First-principles data

## tetragonal LiZnSbS4 (space group I-4), P = 0.5 GPa
DFT-PBE results
elastic constant C33: 39.50 GPa
elastic constant C44: 21.57 GPa
Poisson's ratio (Hill average): 0.279
longitudinal speed of sound in a polycrystal: 3.663 km/s
transverse speed of sound in a polycrystal: 2.028 km/s
elastic Debye temperature: 233.0 K

## tetragonal Ba2HfPbO6 (space group P4/mmm)
DFT-PBE results
elastic constant C33: 239.1 GPa
elastic constant C44: 70.76 GPa

## tetragonal LiAlSi (space group P4/nmm)
DFT-r2SCAN results
elastic constant C33: 87.82 GPa
elastic constant C44: 22.33 GPa
Poisson's ratio (Hill average): 0.278
longitudinal speed of sound in a polycrystal: 6.526 km/s
transverse speed of sound in a polycrystal: 3.622 km/s
elastic Debye temperature: 460.2 K

## tetragonal Bi2O2Te (space group I4/mmm)
DFT-PBE results
elastic constant C33: 94.75 GPa
elastic constant C44: 23.50 GPa

## rhombohedral BiLaO3 (space group R3c), P = 5 GPa
DFT-PBEsol results
elastic constant C33: 89.82 GPa
elastic constant C44: 24.26 GPa
Poisson's ratio (Hill average): 0.386
longitudinal speed of sound in a polycrystal: 3.951 km/s
transverse speed of sound in a polycrystal: 1.701 km/s
elastic Debye temperature: 229.5 K

## NaGaTe2 (space group I4/mcm), on the lattice of NaInTe2
DFT-PBEsol results
elastic constant C33: 60.17 GPa
elastic constant C44: 3.35 GPa
Poisson's ratio (Hill average): 0.359

## wurtzite InP
WC results
elastic constant C33: 127.8 GPa
elastic constant C44: 26.08 GPa
Poisson's ratio (Hill average): 0.292
Vickers hardness (empirical estimate): 4.752 GPa
longitudinal speed of sound in a polycrystal: 4.788 km/s
transverse speed of sound in a polycrystal: 2.595 km/s
experiment: InP (F-43m): Poisson's ratio = 0.36, Knoop hardness = 4.51 GPa, transverse speed of sound = 3.1 km/s; InP (zincblende, F-43m): longitudinal speed of sound = 5.13 km/s (300 K)

## wurtzite AlSb
DFT-PBEsol results
elastic constant C33: 111.2 GPa
elastic constant C44: 22.73 GPa
Poisson's ratio (Hill average): 0.277
Vickers hardness (empirical estimate): 4.283 GPa
longitudinal speed of sound in a polycrystal: 4.657 km/s
transverse speed of sound in a polycrystal: 2.585 km/s
experiment: AlSb (F-43m): Poisson's ratio = 0.26 (polycrystal, 298 K), Knoop hardness = 4 GPa, longitudinal speed of sound = 4.85 km/s (298 K), transverse speed of sound = 2.84 km/s

## WMoO4 (space group P-6m2)
PBE+D3(BJ) results
elastic constant C33: 59.00 GPa
elastic constant C44: 10.69 GPa
hole mass (harmonic mean over directions): 0.494 m_e

## tetragonal BiLiOS (space group P4/nmm)
PBE+D3(BJ) results
elastic constant C33: 89.78 GPa
elastic constant C44: 37.70 GPa
Poisson's ratio (Hill average): 0.266

## wurtzite AlAs
DFT-PBE results
elastic constant C33: 141.7 GPa
elastic constant C44: 32.48 GPa
Poisson's ratio (Hill average): 0.253
Vickers hardness (empirical estimate): 5.944 GPa
longitudinal speed of sound in a polycrystal: 5.767 km/s
transverse speed of sound in a polycrystal: 3.314 km/s
experiment: AlAs (F-43m): longitudinal speed of sound = 5.7 km/s (approximate, derived from GaAs/AlAs superlattice line frequencies with elastic model, along growth axis, Raman folded acoustic phonons); AlAs (sphalerite, F-43m): microindentation hardness = 5 GPa (50 g load); AlAs (zincblende, F-43m): Poisson's ratio = 0.26

## trigonal TaMoS2Te2 (space group P3m1)
rVV10 results
elastic constant C33: 59.32 GPa
elastic constant C44: 11.42 GPa

## rhombohedral ordered In0.5GaAl0.5O3 (space group R3)
DFT-PBE results
elastic constant C33: 286.9 GPa
elastic constant C44: 74.13 GPa
Poisson's ratio (Hill average): 0.299
longitudinal speed of sound in a polycrystal: 7.061 km/s
transverse speed of sound in a polycrystal: 3.779 km/s
elastic Debye temperature: 575.3 K

## 1T-HfSe2 (space group P-3m1)
optB88-vdW results
elastic constant C33: 36.19 GPa
elastic constant C44: 10.09 GPa
Poisson's ratio (Hill average): 0.222

## rhombohedral LiWO3 (space group R-3c), at the lattice parameters of LiOsO3
DFT-PBEsol results
elastic constant C33: 274.6 GPa
elastic constant C44: 113.2 GPa

## tetragonal AgGaS2 (space group I-42d), at the lattice parameters of AgGaSe2
DFT-PBEsol results
elastic constant C33: 52.91 GPa
elastic constant C44: 31.14 GPa
Poisson's ratio (Hill average): 0.206
longitudinal speed of sound in a polycrystal: 3.891 km/s
transverse speed of sound in a polycrystal: 2.368 km/s
elastic Debye temperature: 268.8 K
experiment: unstrained AgGaS2 (I-42d): Poisson's ratio = 0.37, Debye temperature = 255 K (T -> 0 K); unstrained AgGaS2 (chalcopyrite, I-42d): C44 = 24.1 GPa (Brillouin scattering); unstrained AgGaS2 (tetragonal, I-42d): C33 = 75.8 GPa (single crystal, 298 K)